{"compound": "KLaSn2O6", "space_group": "I-42m", "method": "DFT (LDA)", "remark": "doubtful: it includes the strain energy of another functional's geometry", "enthalpy of formation [eV atom⁻¹]": -2.46}
{"compound": "Co2MnMoO8", "space_group": "C2/m", "method": "PBE+U", "maximum spin magnetic moment on a single atom [μB]": 3.020}
{"compound": "AuIn3", "space_group": "I4/mmm", "method": "DFT-PBEsol", "enthalpy of formation [eV atom⁻¹]": -0.01}
{"compound": "IrNi3Si4", "space_group": "Pm", "method": "PET-OMat-S (machine-learned potential)", "remark": "without LO-TO splitting", "highest-frequency Γ mode without LO–TO splitting [cm^-1]": 422}
{"compound": "TiWN", "space_group": "P3m1", "method": "SevenNet-0 (machine-learned potential)", "cell volume per atom [Å^3/atom]": 11.9}
{"compound": "In5AlPSb5", "space_group": "Cm", "system": "uniaxial strain ε = +2% along [100]", "method": "DFT-PBE", "calculated band gap Eg [eV]": 0.00}
{"compound": "cubic BaSnO3", "method": "DFT-HSE06", "calculated Eg (direct) [eV]": 2.919, "measured": "smallest direct gap 3.1 eV (cubic perovskite, single crystal, optical transmission)"}
{"compound": "Ge4C", "space_group": "I-4m2", "method": "PET-OMat-S (machine-learned potential)", "cell volume per atom [Å^3/atom]": 18.5}
{"compound": "MgCdW2O8", "space_group": "P2", "method": "DFT-PBEsol", "cell volume per atom [Å^3/atom]": 11.8}
{"compound": "Cs2CuAsBr6", "space_group": "Fm-3m", "method": "DFT-PBEsol", "remark": "doubtful: the gap is so narrow that the bands may be inverted", "effective mass of electrons [mₑ]": 0.24}
{"compound": "NbTi3O8", "space_group": "P2/m", "system": "+0.5% biaxial strain in the (010) plane", "method": "DFT-PBEsol", "cell volume per atom [Å^3/atom]": 10.8}
{"compound": "TiNiSi", "space_group": "P-62m", "method": "SevenNet-0 (machine-learned potential)", "wavenumber of the lowest-lying optical phonon at the Brillouin zone centre (negative if imaginary) [cm^-1]": 123.2}
{"compound": "LaCuOS", "space_group": "P4/nmm", "system": "uniaxial strain ε = -1.5% along [110]", "method": "DFT-PBEsol", "remark": "without LO-TO splitting", "highest-frequency Γ mode without LO–TO splitting [cm^-1]": 480}
{"compound": "Fe9PtPd2", "space_group": "P4/mmm", "system": "+0.5% biaxial strain in the (001) plane", "method": "MACE-MPA-0 (machine-learned potential)", "cell volume per atom [Å^3/atom]": 13.0}
{"compound": "MnAu2", "space_group": "I4/mmm", "method": "DFT (LDA)", "net magnetic moment μ [μB/atom]": 1.29, "measured": "saturation moment per atom 1.16 μB (tetragonal, in a saturating field, field-induced ferromagnetic state, extrapolated to infinite field and 0 K, magnetization)"}
{"compound": "Sr2OBr2", "space_group": "Cmmm", "method": "WC", "directionally averaged hole effective mass (harmonic mean) [mₑ]": 1.317}
{"compound": "VAlB4", "space_group": "Pmmm", "method": "DFT-PBE", "bulk elastic modulus [GPa]": 239}
{"compound": "K5AgS3", "space_group": "P-62m", "method": "DFT-PBE", "a-axis length [Å]": 8.577, "c lattice constant [Å]": 4.736, "ρ_calc [g/cc]": 2.199, "mean nearest-neighbour distance [Å]": 2.900, "minimum first-shell distance around S [Å]": 2.526, "maximum first-shell bond length around sulfur [Å]": 2.526}
{"compound": "perovskite KZnF3", "space_group": "Pm-3m", "system": "+2% uniaxial strain along [001]", "method": "GW (G0W0@PBE)", "calculated Eg (direct) [eV]": 8.797}
{"compound": "TaO2F", "space_group": "P4/mmm", "method": "PET-MAD-S 1.6 (machine-learned potential)", "wavenumber of the lowest-lying optical phonon at the Brillouin zone centre (negative if imaginary) [cm^-1]": -104.8}
{"compound": "AgCrS2", "space_group": "R3m", "method": "revTPSS", "net magnetic moment μ [μB/atom]": 0.75}
{"compound": "Al3PAs2", "space_group": "I-4m2", "system": "uniaxial strain ε = -2.25% along [100]", "method": "LDA (VWN)", "calculated Eg (direct) [eV]": 1.621}
{"compound": "AlB2P3", "space_group": "P3m1", "method": "DFT-r2SCAN", "remark": "doubtful: the average over energy may be far from the value at the Fermi level itself, and can even change the other way", "density of electronic states g(E) within roughly 0.4 eV on either side of the Fermi level [states/eV per atom]": 0.189}
{"compound": "Ga2B2N3P", "space_group": "Pmm2", "system": "at 4 GPa", "method": "PBE+D3(BJ)", "a-axis length [Å]": 2.638, "b-axis length [Å]": 2.850, "c lattice constant [Å]": 11.17, "ρ_calc [g/cc]": 4.627, "mean nearest-neighbour distance [Å]": 1.736, "minimum first-shell distance around Ga [Å]": 1.845}
{"compound": "Ir2Si", "space_group": "P63/mmc", "system": "at 10 GPa", "method": "DFT-r2SCAN", "remark": "without LO-TO splitting", "highest-frequency Γ mode without LO–TO splitting [cm^-1]": 382}
{"compound": "Mg3Bi", "space_group": "Pm-3m", "method": "DFT-PBE", "elastic modulus C44 [GPa]": 17.10, "Poisson's ratio (Hill)": 0.350, "longitudinal acoustic velocity (polycrystalline average) [km s⁻¹]": 3.481, "transverse sound velocity vt of the polycrystalline aggregate [km s⁻¹]": 1.672, "elastic Debye temperature θD [K]": 192.8}
{"compound": "SO2", "space_group": "P4_32_12", "method": "DFT-PBEsol", "bulk elastic modulus [GPa]": 4}
{"compound": "Zr2TiSiO8", "space_group": "Cmm2", "method": "rigid-ion Morse (force field)", "cell volume per atom [Å^3/atom]": 11.1}
{"compound": "InGa3N4", "space_group": "P3m1", "system": "+0.5% biaxial strain in the (0001) plane", "method": "PET-OMAD-S (machine-learned potential)", "E(ε) − E(0) [meV atom⁻¹]": 0.626, "⟨σ∥⟩ (tension positive) [GPa]": 1.637}
{"compound": "CdZn2Te3", "space_group": "P3m1", "method": "PET-OMAD-S (machine-learned potential)", "G_VRH [GPa]": 19.51, "E_VRH [GPa]": 51.14, "elastic modulus C11 [GPa]": 74.41, "elastic modulus C12 [GPa]": 30.64, "elastic modulus C13 [GPa]": 28.01, "elastic modulus C33 [GPa]": 83.44}
{"compound": "Sr2TiHfO6", "space_group": "P4mm", "method": "MACE-MPA-0 (machine-learned potential)", "remark": "without LO-TO splitting", "highest-frequency Γ mode without LO–TO splitting [cm^-1]": 789}
{"compound": "GaIn2BAs4", "space_group": "Cm", "system": "external pressure of 4 GPa", "method": "DFT-PBE", "density of electronic states g(E) within roughly 0.2 eV on either side of the Fermi level [states/eV per atom]": 0.082}